BN (space group P-6m2), +3% biaxial strain in the (0001) plane, other dimensions held by GFN1-xTB (tight binding) => calculated band gap 3.75 eV; vs experimental value: unstrained BN (P-6m2): optical gap 6.04 eV (deep-UV cryogenic micro-photoluminescence of the exciton)
monoclinic Ir3Ni5Ge2Si6 (space group Pm) by DFT (PBE) => smallest first-neighbour distance of nickel 2.282 Å, maximum first-shell bond length around nickel 2.992 Å
rhombohedral TaCu (space group R-3m) by WC => DOS near E_F (about ±0.2 eV) 0.764 states/eV per atom, average band velocity magnitude at E_F 5.397 10⁵ m/s
tetragonal Cu2Cd2N (space group P4/mmm) by PET-OMat-S (machine-learned potential) => B_0 68 GPa
trigonal ordered In0.75Ga0.25Se (space group P3m1) by r²SCAN+rVV10 => harmonic mean of the directional hole effective masses 0.202 m_e
rhombohedral ordered GaTe0.5Se0.5 (space group R3m), -2.25% (0001) biaxial strain, out-of-plane dimension fixed by MACE-MPA-0+D3(BJ) (machine-learned potential) (remark: without LO-TO splitting) => ω_max(Γ) 278 cm⁻¹
CsNaPdI2Br4 (space group I-4m2) by PET-OMAD-S+D3(BJ) (machine-learned potential) => E_form -1.12 eV atom⁻¹
tetragonal neodymium cuprate (space group I4/mmm), +1.5% (001) biaxial strain, out-of-plane dimension fixed by r2SCAN meta-GGA => DOS near E_F (about ±0.2 eV) 1.248 states/eV per atom, spin polarization near the Fermi level 93.21 %, maximum spin magnetic moment on a single atom 2.837 μ_B, energy relative to the unstrained structure 7.869 meV atom⁻¹, avg. in-plane stress (+ = tension) 6.147 GPa; vs experimental value: Nd2CuO4 (I4/mmm): ordered moment 1.3 μB (for Nd, roughly, at 0.4 K, by neutron scattering, on a single crystal)
orthorhombic Ru2SbS (space group Pmm2) by r2SCAN meta-GGA => DOS near E_F (about ±0.2 eV) 0.493 states/eV per atom, average band velocity magnitude at E_F 3.885 10⁵ m/s
orthorhombic B3AlP2Sb2 (space group Amm2) by PET-MAD-S 1.6 (machine-learned potential) => Debye temperature (elastic) 518.4 K
hexagonal hafnium diselenide (space group P63/mmc) by DFT-LDA (remark: doubtful: it includes the strain energy of another functional's geometry) => ΔE vs. 1T structure 174.5 meV atom⁻¹
GaAlO3 (space group Cm) by MACE-MPA-0 (machine-learned potential) => mean atomic volume 10.3 A^3/atom
Heusler MnCo2Si, under 7.5 GPa by MACE-MPA-0 (machine-learned potential) => mean atomic volume 10.6 A^3/atom; vs experimental value: MnCo2Si (Fm-3m) at ambient pressure: volume 11.09 Å³/atom (diffraction)
monoclinic Eu3Pd8CuAs6 (space group C2/m) by PBE+U => mean atomic volume 18.8 A^3/atom
tetragonal AuInSe2 (space group I4/mcm) by r2SCAN meta-GGA => crystal density 8.300 g/cc, mean distance to the closest neighbouring atom 2.760 Å, length of lattice vector a 7.530 Å, unit cell dimension c 6.630 Å, mean distance between the gold site and the 10 closest atoms 3.224 Å
cubic strontium fluoride (space group Fm-3m), -0.5% (110) biaxial strain by DFT (PBE) => lowest optical-branch frequency at the BZ center (negative for an imaginary mode) 195.2 cm⁻¹, average ε_∞ 2.219; vs experimental value: SrF2 (Fm-3m): electronic permittivity 2.07 (on a single crystal)
tetragonal LiAgGa2S4 (space group I-42m) by PET-OMat-S+D3(BJ) (machine-learned potential) => polycrystalline shear modulus in the Voigt-Reuss-Hill approximation 22.55 GPa, Young's modulus (Voigt–Reuss–Hill average) 60.11 GPa, elastic tensor component C11 77.71 GPa, elastic tensor component C12 57.30 GPa, elastic tensor component C13 46.06 GPa, elastic tensor component C33 85.20 GPa
orthorhombic HfVTi2O8 (space group Cmmm) by DFT (PBEsol) => maximum spin magnetic moment on a single atom 0.860 μ_B
Hf2PtS5Se, sheet, +1% uniaxial strain in its plane, at right angles to a shortest lattice vector by HSE06@PBE (remark: doubtful) => IP 6.48 eV
tetragonal germanium dioxide, strained +4.5% in shear between [100] and [001] by GLLB-SC => calculated band gap 3.44 eV; vs experimental value: unstrained GeO2 (rutile, P42/mnm): band gap 4.68 eV
PbSnCl4, atomically thin sheet, uniaxial strain ε_xx = +4%, x ∥ shortest lattice vector by DFT (PBEsol) => IP 6.58 eV
Al5GaAs6 (space group P31m) by DFT (PBE) => Debye temperature (elastic) 366.8 K
ZrO2 (space group P42/nmc) by HSE06@PBE => calculated band gap 6.09 eV; vs experimental value: band gap 5.8 eV (tetragonal)
cubic ordered InAs0.75P0.25 (space group P-43m) by DFT (PBE) (remark: doubtful) => lowest optical-branch frequency at the BZ center (negative for an imaginary mode) 52.53 cm⁻¹
orthorhombic Dy2Fe2Zn (space group Fdd2) by DFT (PBE) => mean atomic volume 19.0 A^3/atom
monoclinic Sn4GePb3 (space group Pm) by PW91 => DOS near E_F (about ±0.2 eV) 0.212 states/eV per atom
hexagonal Na2CuNbO4 (space group P-6m2), under 6 GPa by DFT (PBE) => relative volume variation -8.851 %
orthorhombic Ba2BiTaO6 (space group Pmm2) by DFT (PBE) => calculated band gap 1.86 eV; vs experimental value: Ba2BiTaO6 (R-3): band gap 3.2 eV (film, 40 nm, optical absorption)
HfO2 (space group P3121), +4.5% shear strain between [11-20] and [1-100] by DFT (PBE) => calculated band gap 4.50 eV; vs experimental value: unstrained HfO2 (monoclinic, P21/c): band gap 5.31 eV (powder, 300 K, diffuse reflectance)
Cd2HgBr3I3 (space group I-4m2) by PBE+D3(BJ) => length of lattice vector a 4.863 Å, unit cell dimension c 25.41 Å, crystal density 5.780 g/cc, mean distance to the closest neighbouring atom 2.902 Å, smallest first-neighbour distance of bromine 2.849 Å, maximum first-shell bond length around bromine 3.439 Å
cubic thallium hexachlorostannate (space group Fm-3m), -0.8% (110) biaxial strain by DFT (PBE) => energy relative to the unstrained structure 0.267 meV atom⁻¹, avg. in-plane stress (+ = tension) -0.177 GPa
orthorhombic Fe2CoPd3Ni2 (space group Pmmm), +1.5% (100) biaxial strain by DFT-LDA => net magnetization 1.22 μ_B/atom